Calculated properties

* Hg1 P2 (P43212): GGA-PBEsol calculated VBM–CBM gap 1.12 eV
* ordered SnS0.5Te1.5 (P3m1): rev-vdW-DF2 crystal density 6.024 g/cm3, average distance from each atom to its closest neighbor 2.920 Å, a 4.029 Å, lattice parameter c 12.79 Å, average distance from the Sn site to its 6 nearest neighbors 3.058 Å
* Ge1 Hf3 O8 (P-4m2): r²SCAN effective mass of electrons 0.39 m0
* Lu1 Na1 S2 (R-3m), under uniaxial strain of +3% in the [1-100] direction: GGA-PBE cell volume per atom 22.4 Å^3/atom [observed: unstrained Lu1 Na1 S2 (R-3m): volume = 21.69 Å³/atom (300 K, diffraction)]
* Ce1 Fe1 Si1 (P4/nmm): GGA-PBE (remark: doubtful) near-Fermi-level density of states (DOS, window half-width ≈ 0.2 eV) 1.254 states/eV per atom, near-EF spin polarization -6.63 %
* ordered ZnS0.5Te0.5 (P-4m2), -1.5% isotropic strain within the (110) plane: GLLB-SC effective mass of electrons 0.15 m0
* Ce3 O8 Zr1 (P4/mmm): PBE+U+D3(BJ)-ATM cell volume per atom 12.8 Å^3/atom
* cubic WO3, +1.5% isotropic strain within the (001) plane: GGA-PBEsol ΔE vs. the undeformed cell 12.59 meV per atom, mean in-plane stress (negative in compression) 9.462 GPa
* Co1 Fe5 Ni1 Pt1 (P4/mmm), under uniaxial strain of -0.8% in the [010] direction: GGA-PBE near-Fermi-level density of states (DOS, window half-width ≈ 0.2 eV) 0.961 states/eV per atom, near-EF spin polarization -47.49 %, largest local magnetic moment (spin contribution) 2.627 Bohr magnetons
* Al4PN2Sb (Pmm2): GGA-PBE (remark: doubtful: it includes the strain energy of another functional's geometry) ΔHf -0.48 eV per atom
* ordered In0.5Ga1.5O3 (Cm): GGA-PBEsol distance from gallium to the closest atom in its first coordination shell 1.786 Å, longest Ga bond length in the first coordination shell 2.159 Å
* Zr2TiGeO8 (Cm), at 5 GPa: rigid-ion Morse (force field) cell volume per atom 13.1 Å^3/atom
* O3 Sn1 Zn1 (P2/c): MACE-MPA-0+D3(BJ) (machine-learned potential) (remark: without LO-TO splitting) top zone-centre optical mode 631 cm-1
* Re (P63/mmc), +3% uniaxial strain along [0001]: PET-MAD-S 1.6 (machine-learned potential) lowest ω_opt(Γ) (< 0 if imaginary) 75.95 cm-1
* rosiaite (PbSb2O6): r2SCAN0 (remark: doubtful: the step to a band edge, which was taken from another method's bands, may not hold here) calculated VBM–CBM gap 4.28 eV [observed: optical gap = 3.54 eV (taking the edge as indirect, at an unstated temperature, by diffuse reflectance, on a powder)]
* ordered Hf0.75Zr0.25O2 (Cmmm): GGA-PBE cell volume per atom 11.0 Å^3/atom
* Al2 Cu4 Pt1 (R3m): GGA-PBE ΔHf -0.07 eV per atom
* Cd2 Mg1 O4 Zn1 (Amm2), -3.6% isotropic strain within the (001) plane: GGA-PBEsol a 3.249 Å, lattice constant b 6.480 Å, lattice parameter c 10.30 Å, crystal density 5.795 g/cm3, average distance from each atom to its closest neighbor 2.020 Å, distance from oxygen to the closest atom in its first coordination shell 1.965 Å
* Al1 As3 Ga1 In2 Sb1 (Pmm2), +2% axial strain along [010] at fixed cross-section: GGA-PBEsol average distance from each atom to its closest neighbor 2.561 Å, distance from antimony to the closest atom in its first coordination shell 2.622 Å, longest Sb bond length in the first coordination shell 2.789 Å
* Ba1 Sb2 Te4, freestanding sheet: GGA-PBEsol ionization energy 5.35 eV
* monoclinic BaBiO3 (C2/m), +1.5% isotropic strain within the (001) plane: GGA-PBE (remark: doubtful: the gap is so narrow that the bands may be crossed or inverted) calculated VBM–CBM gap 0.07 eV
* O2 Sn1 Zn1 (P-6m2): HSE03 calculated VBM–CBM gap 0.00 eV
* bcc Fe (Im-3m), at 2 GPa: GGA-PBE cell volume per atom 11.2 Å^3/atom [observed: Fe (Im-3m) at ambient pressure: volume = 11.78 Å³/atom (298 K, diffraction)]
* Ba1 Cs2 Ge1 I6 (P4/mmm), P = 1.5 GPa: GGA-PBE a 6.291 Å, lattice parameter c 12.37 Å, crystal density 4.199 g/cm3, average distance from each atom to its closest neighbor 3.280 Å, average distance from the Ba site to its 6 nearest neighbors 3.200 Å